crystal	space group	system	measured	functional	volume [Å³/atom]
tetragonal La<sub>2</sub>NBi	P4/nmm, tetragonal	-	-	rev-vdW-DF2	28.1
orthorhombic PdGe	-	-3.6% biaxial strain in the (001) plane	unstrained PdGe (Pnma): volume 15.75 Å³/atom (diffraction)	BEEF-vdW	16.5